Calculated properties

formula & space group & functional & result & observed \\
\hline
monoclinic Ag$_{5}$In$_{3}$O$_{4}$ & No. 12 & MACE-MPA-0 (machine-learned potential) & Voigt–Reuss–Hill shear modulus 7.77 GPa; VRH-averaged elastic modulus E 21.81 GPa & - \\
TiRuFe2O6 & R3 & PET-OMat-S (machine-learned potential) & Voigt–Reuss–Hill shear modulus 64.11 GPa; VRH-averaged elastic modulus E 172.7 GPa; elastic stiffness constant C$_{11}$ 282.5 GPa; elastic stiffness constant C$_{12}$ 155.8 GPa; elastic stiffness constant C$_{13}$ 151.7 GPa; elastic stiffness constant C$_{33}$ 222.8 GPa & - \\
tetragonal ZnCdO$_{2}$ & No. 115 & MACE-MPA-0 (machine-learned potential) & Voigt–Reuss–Hill shear modulus 26.69 GPa; VRH-averaged elastic modulus E 74.02 GPa; elastic stiffness constant C$_{11}$ 163.1 GPa; elastic stiffness constant C$_{12}$ 63.41 GPa; elastic stiffness constant C$_{13}$ 99.62 GPa; elastic stiffness constant C$_{33}$ 128.0 GPa & - \\
cubic BP & - & PET-OMat-S+D3(BJ) (machine-learned potential) & Voigt–Reuss–Hill shear modulus 155.4 GPa; VRH-averaged elastic modulus E 352.5 GPa; elastic stiffness constant C$_{11}$ 330.0 GPa; elastic stiffness constant C$_{12}$ 75.70 GPa; elastic stiffness constant C$_{44}$ 177.7 GPa; Voigt-Reuss-Hill Poisson ratio ν$_{VRH}$ 0.134 & shear modulus 136 GPa, Young's modulus 362 GPa (polycrystal, nanoindentation), C11 315 GPa (cubic, single crystal, 298 K), C12 100 GPa (zincblende, 298 K, Brillouin scattering), C44 160 GPa (zincblende, 298 K, Brillouin scattering), Poisson's ratio 0.19 \\
rhombohedral CdGeN$_{2}$ & No. 160 & MACE-MPA-0 (machine-learned potential) & Voigt–Reuss–Hill shear modulus 38.58 GPa; VRH-averaged elastic modulus E 104.2 GPa; elastic stiffness constant C$_{11}$ 152.2 GPa; elastic stiffness constant C$_{12}$ 65.30 GPa; elastic stiffness constant C$_{13}$ 97.31 GPa; elastic stiffness constant C$_{33}$ 287.4 GPa & - \\
monoclinic InSb$_{3}$Se$_{2}$Te$_{4}$ & No. 6 & PET-OMat-S+D3(BJ) (machine-learned potential) & Voigt–Reuss–Hill shear modulus 17.89 GPa; VRH-averaged elastic modulus E 46.82 GPa & - \\
cubic Al$_{4}$ZnMgO$_{8}$ & No. 216 & MACE-MPA-0+D3(BJ) (machine-learned potential) & Voigt–Reuss–Hill shear modulus 101.4 GPa; VRH-averaged elastic modulus E 261.0 GPa; elastic stiffness constant C$_{11}$ 289.2 GPa; elastic stiffness constant C$_{12}$ 161.3 GPa; elastic stiffness constant C$_{44}$ 138.2 GPa; Voigt-Reuss-Hill Poisson ratio ν$_{VRH}$ 0.287 & - \\
cubic BiInCu$_{4}$ & No. 216 & PET-OMat-S (machine-learned potential) & Voigt–Reuss–Hill shear modulus 19.31 GPa; VRH-averaged elastic modulus E 54.06 GPa; Voigt-Reuss-Hill Poisson ratio ν$_{VRH}$ 0.400; longitudinal sound speed in the polycrystalline material 3.459 km/s; polycrystalline transverse sound velocity 1.412 km/s; Debye temperature from elastic wave velocities 186.8 K & - \\
K4PtPd & R-3m & PBEsol & Voigt–Reuss–Hill shear modulus 6.91 GPa; VRH-averaged elastic modulus E 17.88 GPa; elastic stiffness constant C$_{11}$ 23.27 GPa; elastic stiffness constant C$_{12}$ 9.41 GPa; elastic stiffness constant C$_{13}$ 10.69 GPa & - \\
SnSi7C8 & Cm & MACE-MPA-0+D3(BJ) (machine-learned potential) & Voigt–Reuss–Hill shear modulus 142.9 GPa; VRH-averaged elastic modulus E 349.6 GPa; Voigt-Reuss-Hill Poisson ratio ν$_{VRH}$ 0.223; empirically estimated Vickers hardness 21.57 GPa; longitudinal sound speed in the polycrystalline material 10.15 km/s; polycrystalline transverse sound velocity 6.055 km/s & - \\
orthorhombic FeY$_{2}$BaO$_{5}$ & No. 71 & SevenNet-0 (machine-learned potential) & Voigt–Reuss–Hill shear modulus 49.58 GPa; VRH-averaged elastic modulus E 129.2 GPa; Voigt-Reuss-Hill Poisson ratio ν$_{VRH}$ 0.303; longitudinal sound speed in the polycrystalline material 5.520 km/s; polycrystalline transverse sound velocity 2.937 km/s; Debye temperature from elastic wave velocities 400.9 K & - \\
monoclinic SnSi$_{5}$C$_{6}$ & No. 8 & SevenNet-l3i5 (machine-learned potential) & Voigt–Reuss–Hill shear modulus 116.2 GPa; VRH-averaged elastic modulus E 292.0 GPa; Voigt-Reuss-Hill Poisson ratio ν$_{VRH}$ 0.257; empirically estimated Vickers hardness 17.54 GPa; longitudinal sound speed in the polycrystalline material 9.364 km/s; polycrystalline transverse sound velocity 5.359 km/s & - \\
trigonal ZnMgO$_{2}$ & No. 156 & SevenNet-l3i5 (machine-learned potential) & Voigt–Reuss–Hill shear modulus 42.77 GPa; VRH-averaged elastic modulus E 114.7 GPa; structural energy difference relative to the Pmn21 form -17.18 meV per atom & - \\
tetragonal Al$_{2}$GaInSb$_{4}$ & No. 115 & PET-OMat-S (machine-learned potential) & Voigt–Reuss–Hill shear modulus 24.21 GPa; VRH-averaged elastic modulus E 61.25 GPa; elastic stiffness constant C$_{11}$ 79.36 GPa; elastic stiffness constant C$_{12}$ 16.97 GPa; elastic stiffness constant C$_{13}$ 33.13 GPa; elastic stiffness constant C$_{33}$ 66.04 GPa & - \\
monoclinic In$_{6}$As$_{5}$Sb & No. 6 & PET-MAD-S 1.6 (machine-learned potential) & Voigt–Reuss–Hill shear modulus 22.86 GPa; VRH-averaged elastic modulus E 59.91 GPa; Voigt-Reuss-Hill Poisson ratio ν$_{VRH}$ 0.311; empirically estimated Vickers hardness 3.451 GPa; longitudinal sound speed in the polycrystalline material 3.864 km/s; polycrystalline transverse sound velocity 2.025 km/s & - \\
monoclinic YScLi$_{2}$S$_{4}$ & No. 12 & MACE-MPA-0 (machine-learned potential) & Voigt–Reuss–Hill shear modulus 29.40 GPa; VRH-averaged elastic modulus E 73.10 GPa; Voigt-Reuss-Hill Poisson ratio ν$_{VRH}$ 0.243; longitudinal sound speed in the polycrystalline material 5.398 km/s; polycrystalline transverse sound velocity 3.145 km/s; Debye temperature from elastic wave velocities 387.4 K & - \\
tetragonal Ru$_{5}$W$_{4}$Ti & No. 123 & PET-OMAD-S (machine-learned potential) & Voigt–Reuss–Hill shear modulus 114.2 GPa; VRH-averaged elastic modulus E 302.6 GPa; elastic stiffness constant C$_{11}$ 503.0 GPa; elastic stiffness constant C$_{12}$ 141.0 GPa; elastic stiffness constant C$_{13}$ 219.9 GPa; elastic stiffness constant C$_{33}$ 419.3 GPa & - \\
rhombohedral ZnSiCl$_{6}$ & No. 148 & PBE & Voigt–Reuss–Hill shear modulus 15.18 GPa; VRH-averaged elastic modulus E 39.09 GPa; elastic stiffness constant C$_{11}$ 44.49 GPa; elastic stiffness constant C$_{12}$ 15.81 GPa; elastic stiffness constant C$_{13}$ 22.13 GPa & - \\
cubic AlSb & - & r2SCAN & Voigt–Reuss–Hill shear modulus 32.34 GPa; VRH-averaged elastic modulus E 81.34 GPa; elastic stiffness constant C$_{11}$ 86.14 GPa; elastic stiffness constant C$_{12}$ 40.82 GPa; elastic stiffness constant C$_{44}$ 41.05 GPa & shear modulus 33 GPa (polycrystal, 298 K), Young's modulus 79.4 GPa (zincblende, isotropic polycrystal average), C11 87.7 GPa, C12 44.27 GPa (single crystal, 300 K), C44 41.55 GPa (sphalerite, 300 K, ultrasonic wave propagation) \\
trigonal AgCo & No. 164 & MACE-MPA-0 (machine-learned potential) & Voigt–Reuss–Hill shear modulus 44.26 GPa; VRH-averaged elastic modulus E 118.5 GPa; elastic stiffness constant C$_{11}$ 196.4 GPa; elastic stiffness constant C$_{12}$ 108.7 GPa; elastic stiffness constant C$_{13}$ 69.57 GPa; elastic stiffness constant C$_{33}$ 218.4 GPa & - \\
tetragonal Bi$_{2}$GaAl & No. 123 & PET-OMAD-S (machine-learned potential) & Voigt–Reuss–Hill shear modulus 10.47 GPa; VRH-averaged elastic modulus E 29.33 GPa; elastic stiffness constant C$_{11}$ 69.13 GPa; elastic stiffness constant C$_{12}$ 51.97 GPa; elastic stiffness constant C$_{13}$ 43.80 GPa; elastic stiffness constant C$_{33}$ 47.15 GPa & - \\
trigonal NaAgClBr & No. 156 & PET-OMat-S (machine-learned potential) & Voigt–Reuss–Hill shear modulus 3.22 GPa; VRH-averaged elastic modulus E 9.16 GPa; elastic stiffness constant C$_{11}$ 26.08 GPa; elastic stiffness constant C$_{12}$ 19.60 GPa; elastic stiffness constant C$_{13}$ 16.94 GPa; elastic stiffness constant C$_{33}$ 23.74 GPa & - \\
rhombohedral Hg$_{7}$Se$_{2}$Te$_{5}$ & No. 160 & PET-OMat-S (machine-learned potential) & Voigt–Reuss–Hill shear modulus 14.21 GPa; VRH-averaged elastic modulus E 37.41 GPa; elastic stiffness constant C$_{11}$ 57.05 GPa; elastic stiffness constant C$_{12}$ 22.84 GPa; elastic stiffness constant C$_{13}$ 21.33 GPa; elastic stiffness constant C$_{33}$ 60.93 GPa & - \\
orthorhombic Sn$_{3}$Zr$_{2}$O$_{10}$ & No. 65 & rigid-ion Morse (force field) & Voigt–Reuss–Hill shear modulus 116.0 GPa; VRH-averaged elastic modulus E 298.0 GPa & - \\